| Compound | Space group | System | Theory | Remark | Result | lab value |
|---|---|---|---|---|---|---|
| MnP-type nickel germanide(010) | - | film 5.2 angstroms in thickness | revPBE | doubtful: it includes the strain energy of another functional's geometry | E_surf 1.26 J m⁻² | - |
| rock-salt NaF | Fm-3m | - | PBEsol | - | highest Γ-point phonon frequency of the simulation cell 281.0 cm-1 | - |
| Nb2Mo3(110) | I4/mmm | film 6.7 angstroms in thickness | r2SCAN | - | E_surf 2.86 J m⁻² | - |
| Mg3TeSe2 | Cmc21 | - | LDA | - | ΔH_f -1.05 eV per atom | - |
| HfTa2C3(10-10) | P-3m1 | film 11.0 angstroms in thickness | MACE-MPA-0 (machine-learned potential) | - | E_surf 3.39 J m⁻² | - |
| ZrTi3Ge4Si4 | C222 | - | r2SCAN+rVV10+SOC | doubtful: it includes the strain energy of another functional's geometry | ΔH_f -0.48 eV per atom | - |
| ZrTiO4 | P21 | - | PBE+U | - | volume per atom 11.1 Å^3/atom | - |
| silicon disulfide (SiS2) | P42/nmc | free-standing 2D crystal, 3L | rSCAN | - | ionization potential 5.91 eV | - |
| alpha-gallium telluride | - | free-standing 2D crystal, 3L | PBE+D3(BJ) | - | EA 3.72 eV | - |
| Ge2Si5C | I-4 | magnesium dopant on a silicon site (next to 4 Si), 1 out of 20 | r2SCAN | - | energy of substitution 2.55 eV | - |
| AuAlTe2 | R3m | lead dopant on an aluminum site, 1 out of 7 | revPBE | - | DOS near E_F (about ±0.4 eV) 0.162 states/eV per atom | - |
| nickel(III) oxide (Ni2O3) | R-3c | - | PBEsol | - | magnetic moment per atom 0.00 μB per atom | - |
| BST50 (BaSrTi2O6) | Amm2 | - | vdW-DF-cx | - | calculated E_g 1.81 eV | Ba0.5Sr0.5TiO3 (alloy, Pm-3m): optical gap 3.96 eV (film) |
| NbMoReS6 | - | neutral sulfur vacancy defect (next to 1 Mo and 2 Re) in a sheet, 27-atom simulation cell | PBE | - | calculated largest gap near E_F 0.458 eV; calculated electronic gap between occupied and empty levels 0.372 eV | - |
| Ti3Nb3Al2C4 | P-3m1 | scandium dopant on a niobium site (3-fold site), 16.7% Sc doping | rSCAN | - | DOS near E_F (about ±0.4 eV) 0.296 states/eV per atom | - |
| SiGe5(100) | I-4m2 | 4.0 Å thick hydrogen-passivated film | PBEsol | - | ionization potential 4.91 eV | - |
| PtSnMoSe6 | R3 | free-standing 2D crystal, 2L | rev-vdW-DF2 | doubtful: the cells may differ in a second way, such as a distortion that only some of them made, so their differences needn't come from the stated change | ionization potential 5.65 eV | - |
| rutile NiF2 | P42/mnm | neutral F vacancy, 24-atom cell | PBE0 | - | calculated electronic gap between occupied and empty levels 2.250 eV; total spin magnetic moment of the cell 1 Bohr magnetons; largest on-site spin moment 1.752 Bohr magnetons | - |
| LuTiSi | P4/nmm | neutral Si-on-Ti antisite, 24-atom cell, from the pure elements | MACE-MPA-0 (machine-learned potential) | - | formation energy E_f 0.10 eV | - |
| Al2CS(11-20) | R3m | film 5.1 angstroms in thickness | LDA | - | calculated E_g 0.00 eV | - |
| InGaAl2P4(11-20) | P3m1 | film 7.8 angstroms in thickness | SCAN | - | calculated E_g 2.12 eV | - |
| marcasite iron disulfide | - | - | PBE | - | cell length a 4.437 Å; unit cell dimension b 5.411 Å; cell length c 3.390 Å; ρ 4.895 g/cm3; mean nearest-neighbor separation 2.228 Å; min. internuclear distance 2.228 Å | a = 4.447, b = 5.429, c = 3.385 Å (marcasite, single crystal, 160 K, Pnnm setting, single-crystal X-ray diffraction, on the paper's own axes), density 4.9 g/cm³ (marcasite, specific gravity) |
| CaF2-type nickel disilicide | - | - | LDA | - | DOS near E_F (about ±0.4 eV) 0.283 states/eV per atom | - |
| cubic V4GaS8(001) | - | film 9.6 angstroms in thickness | r2SCAN | doubtful: it includes the strain energy of another functional's geometry | E_surf 0.37 J m⁻² | - |
| Sr-122 (SrFe2As2) | I4/mmm | (101)-oriented surface, film 7.5 angstroms in thickness | r2SCAN | doubtful: it includes the strain energy of another functional's geometry | E_surf 1.32 J m⁻² | - |
| Zr2CN | R-3m | - | PBEsol | - | ΔH_f -1.49 eV per atom | - |
| SiS2O6 | P21/c | - | SevenNet-l3i5 (machine-learned potential) | - | polycrystalline shear modulus in the Voigt-Reuss-Hill approximation 31.27 GPa; VRH Young's modulus 73.62 GPa; highest Γ-point phonon frequency of the simulation cell 945.4 cm-1; Poisson's ratio (Hill) 0.177; longitudinal wave velocity of the polycrystalline aggregate 5.469 km s⁻¹; transverse acoustic velocity v_T in polycrystalline form 3.425 km s⁻¹ | - |
| ScZr | P3m1 | - | LDA | - | DOS near E_F (about ±0.4 eV) 1.435 states/eV per atom | - |
| lithium metagermanate (Li2GeO3) | Cmc21 | (100)-oriented surface, film 4.8 angstroms in thickness | PBE+D3(BJ) | - | calculated minimum direct energy gap 3.795 eV | bulk Li2GeO3 (Cmc21): optical gap 6.0 eV |
| CoPt2Ni | Pmmm | - | EAM (force field) | without LO-TO splitting | maximum zone-center phonon frequency (no LO-TO splitting) 245 cm-1 | - |
| RuNiSi4 | R-3m | (11-20) surface, 3.9 Å film | PBEsol | doubtful | DOS near E_F (about ±0.2 eV) 0.319 states/eV per atom | - |
| monoclinic copper(II) fluoride(001) | - | film 7.0 angstroms in thickness | r2SCAN | - | DOS near E_F (about ±0.2 eV) 0.635 states/eV per atom | - |